When HgW2Cl6 in Fm-3m is calculated with r2SCAN+rVV10, the density is 5.69 g/cm³, the energy above competing phases is 417 meV/atom and the cohesive energy is 3.36 eV/atom.

When CaMg3I8 in No. 164 is calculated with hybrid DFT (HSE06), the calculated least direct gap is 4.63 eV.

We ran r2SCAN+U on KMn2F6 in Cm and found that its largest atomic moment is 4.07 μB, its magnetisation is 0.70 T and its lead of parallel spins over the best other order is 17 meV per magnetic atom.

We ran DFT (r2SCAN) on Ti3MnOs3Ir in R-3m and found that its density is 13.86 g/cm³, its cohesive energy is 6.77 eV/atom and its states at Fermi level is 0.30 per eV per atom.

When ZrRe4B4 in P42/n is calculated with DFT (r2SCAN), the energy of formation is -0.34 eV/atom.

We ran DFT (r2SCAN) on MoPt2Al7 in No. 139 and found that its net moment is 0.00 μB/atom.

We ran DFT-PBE on LaOsGe3 in I4mm and found that its energy of formation is -0.51 eV/atom.

We ran r2SCAN+rVV10 on Pb4CuO5 in P4 and found that its energy of formation is -1.08 eV/atom.

We ran DFT (r2SCAN) on Sc4Pt6Ga7 in No. 229 and found that its density is 10.71 g/cm³, its energy above competing phases is 217 meV/atom, its cohesive energy is 4.94 eV/atom and its states at Fermi level is 0.72 per eV per atom.

In experiments on Cs2Se (phase not stated), the density is 4.39 g/cm³ (pycnometric) and the cohesive energy is 2.85 eV per atom (heats of formation). When Cs2Se in No. 225 is calculated with DFT (r2SCAN), the density is 3.80 g/cm³, the energy above competing phases is -173 meV/atom and the cohesive energy is 2.58 eV/atom.

Experimentally, CuCl (F-43m) has a bulk modulus of 38.1 GPa (powder, high-pressure neutron diffraction). We ran r2SCAN+rVV10 on nantokite (CuCl) and found that its bulk modulus is 61 GPa.

When CuPt3O6 in No. 65 is calculated with r2SCAN+rVV10, the volume is 11.1 Å³/atom.

When Ti2OsPd in No. 123 is calculated with DFT-PBE, the net moment is 0.00 μB/atom.

When Na5LiO2Te in P4/mmm is calculated with DFT-PBE, the volume is 22.4 Å³/atom.

When GdBrCl in No. 186 is calculated with r2SCAN+rVV10, the largest atomic moment is 7.30 μB, the magnetisation is 0.00 T and the lead of parallel spins over the best other order is -1.4 meV per magnetic atom.

When CrO(SO4) in No. 2 (element: Cr) is calculated with PBEsol+U+V (U and V by linear response), the largest moment of an atom by PBEsol+U+V is 2.20 μB.

When WMn4B5 in No. 88 is calculated with DFT (r2SCAN), the largest atomic moment is 2.44 μB, the magnetisation is 1.22 T, the size of the spin polarisation at Fermi level is 36 % and the lead of parallel spins over the best other order is 9 meV per magnetic atom.

We ran r2SCAN+U on Li3Mn2(PO4)3 in Cc and found that its largest atomic moment is 3.36 μB, its magnetisation is 0.43 T and its lead of parallel spins over the best other order is 2 meV per magnetic atom.

We ran DFT (r2SCAN) on YPtBi in No. 216 and found that its density is 10.87 g/cm³, its energy above competing phases is -183 meV/atom, its cohesive energy is 5.20 eV/atom and its states at Fermi level is 0.01 per eV per atom.

We ran r2SCAN+U on NaFeO3 in No. 221 and found that its volume is 10.4 Å³/atom.

When U2Co2Al in No. 127 is calculated with DFT (r2SCAN), the bulk modulus is 109 GPa.

When Fr2BiNpO6 in No. 225 is calculated with hybrid DFT (HSE06), the calculated band gap is 2.64 eV.

In experiments on RbTeF5 (Pnma), the volume is 18.03 Å³/atom (diffraction). We ran DFT (r2SCAN) on RbTeF5 in No. 46 and found that its volume is 19.4 Å³/atom.

We ran DFT (r2SCAN) on Mg2Ir3Ga in P-3m1 and found that its volume is 14.3 Å³/atom.

When PdGeF6 in No. 148 is calculated with DFT-PBE, the energy of formation is -1.90 eV/atom.

We ran DFT (r2SCAN) on Ba2Sb in No. 97 and found that its energy of formation is -1.02 eV/atom.

We ran r2SCAN+rVV10 on MnNiAs in No. 189 and found that its net moment is 0.00 μB/atom.

When Sc2PtSi in No. 225 is calculated with DFT (r2SCAN), the density is 7.23 g/cm³, the energy above competing phases is 195 meV/atom, the cohesive energy is 5.50 eV/atom and the states at Fermi level is 0.46 per eV per atom.

We ran hybrid DFT (HSE06) on Na2AgBr3 in No. 164 and found that its calculated least direct gap is 3.83 eV.

When La3MgO in No. 221 is calculated with DFT (r2SCAN), the volume is 26.9 Å³/atom.

We ran DFT (r2SCAN) on VCoB5 in No. 164 and found that its shear modulus is 144 GPa and its Young's modulus is 367 GPa.

We ran DFT (r2SCAN) on Y4MgNi2Bi in No. 140 and found that its largest atomic moment is 0.06 μB, its magnetisation is 0.07 T, its size of the spin polarisation at Fermi level is 6 % and its lead of parallel spins over the best other order is 7 meV per magnetic atom.